Calculated properties

GaAl₂N₃ (space group P6₃mc, no. 186), shear strain of +5.4% between the [1-100] and [0001] directions by PBE+D4 -> theoretical E_gap 2.91 eV; vs measured: GaAl2N3 (alloy, P63mc): band gap = 4.87 eV (film, optical transmittance and reflectance)
Ga2NAs (space group Cm) by DFT-PBEsol -> theoretical E_gap 0.00 eV
In₄Se₃S (space group P3m1, no. 156), P3m1-ordered, unlike-pair fraction 17% by DFT-HSE06 -> theoretical E_gap 1.13 eV
GeSiN₂O (space group P1, no. 1), P1-ordered, unlike-pair fraction 52% by DFT-HSE06 -> theoretical E_gap 5.10 eV
Sn₂S₃Te (space group R-3m, no. 166), +2% uniaxial strain parallel to [11-20] by HSE03 -> theoretical E_gap 0.47 eV
Cu₂NiO₃ (space group P4₂/mmc, no. 131), uniaxial strain ∥ [110]: +2.4%, transverse dimensions constant by MS2 -> theoretical E_gap 0.00 eV
YZn₃C₂ (space group P6/mmm, no. 191) by DFT-PBE -> theoretical E_gap 0.00 eV
In₂TeSe (space group R3m, no. 160) by PBE0@PBE -> theoretical E_gap 1.04 eV
Na2SrGeS4 (space group I-42m), +3% uniaxial strain along [001], other dimensions held by HSE06@PBE -> theoretical E_gap 3.60 eV; vs measured: unstrained Na2SrGeS4 (R3c): band gap = 3.8 eV (powder, optical absorption edge)
InSb (space group Pmmn, no. 59), -2.25% uniaxial strain parallel to [100] by DFT-PBEsol -> theoretical E_gap 0.00 eV; vs measured: unstrained InSb (ZnS type, F-43m): band gap = 0.17 eV (298 K)
BiVSe₄ (space group P-6m2, no. 187), shear strain of +3% between the [11-20] and [0001] directions by PBE+D3(BJ) -> theoretical E_gap 0.00 eV
Nb2O5 (space group Pmmn), +2.25% biaxial strain in the (010) plane by HSE06@PBE -> theoretical E_gap 4.32 eV; vs measured: unstrained Nb2O5 (U3O8 type): band gap = 3.3 eV
perovskite LaLuO₃ by DFT-PBEsol -> theoretical E_gap 4.38 eV; vs measured: optical gap = 5.6 eV (at an unstated temperature, on a single crystal)
4H-ZnS (space group P6₃mc, no. 186), P63mc starting geometry (form 2) by HSE06@PBE -> theoretical E_gap 3.46 eV; vs measured: band gap = 3.85 eV (4H)
SnSeN₂S (space group I-4m2, no. 119), +2% uniaxial strain parallel to [110] by DFT-PBEsol -> theoretical E_gap 0.00 eV
Al4AsSb3 (space group I-42m), -2.4% biaxial strain in the (001) plane by DFT-PBEsol -> theoretical E_gap 0.87 eV
Ga4TeSe3 (space group P2/m), +1.5% biaxial strain in the (001) plane by PBE0@PBE -> theoretical E_gap 1.78 eV
spinel Si₃N₄ by HSE06@PBE -> theoretical E_gap 4.66 eV; vs measured: band gap = 4.8 eV (cubic spinel, powder, soft X-ray absorption and emission spectroscopy)
TlGaAl2Sb4 (space group P-4m2) by DFT-PBE -> theoretical E_gap 0.00 eV
ZrO2 (space group P42/nmc) by GW (G0W0 from PBE) -> theoretical E_gap 5.54 eV; vs measured: band gap = 5.8 eV (tetragonal)
Ga₈Se₇S (space group P3m1, no. 156) by optB86b-vdW -> theoretical E_gap 0.72 eV
V₂CO (space group R-3m, no. 166), (0001) biaxial strain, ε = -1.5% by DFT-PBE -> theoretical E_gap 0.00 eV
InGaAlP₃ (space group Imm2, no. 44) by PBE0@PBE -> theoretical E_gap 2.78 eV
GeSe, sheet, -3% biaxial strain in its plane by DFT (LDA) (remark: doubtful: the k-points may have missed a band edge, or a crossing of bands) -> theoretical E_gap 0.38 eV
Mo₂SSe₃ (space group P-6m2, no. 187) by HSE06@PBE -> theoretical E_gap 0.83 eV
FeSbO4 (space group F222) by DFT-HSE06 -> theoretical E_gap 4.04 eV
HfSi7C8 (space group P3m1) by DFT (LDA) -> theoretical E_gap 0.88 eV
corundum-type In2O3 (space group R-3c), +2.25% uniaxial strain along [11-20] by PBE0@PBE -> theoretical E_gap 3.25 eV; vs measured: unstrained In2O3 (corundum (α), R-3c): optical gap = 3.7 eV
CdCl2 (space group R-3m) by DFT (LDA) -> theoretical E_gap 3.14 eV; vs measured: band gap = 6.4 eV (single crystal, near-normal-incidence reflectance)
Ge3Sn3N8 (space group R3) by vdW-DF2 -> theoretical E_gap 0.81 eV
Fe₅ZnO₈ (space group F-43m, no. 216), +2.4% uniaxial strain parallel to [110] by DFT-PBE -> theoretical E_gap 0.00 eV
BaPbSn₂O₆ (space group P4/mmm, no. 123), (001) biaxial strain, ε = +0.8% by HSE06@PBE -> theoretical E_gap 2.23 eV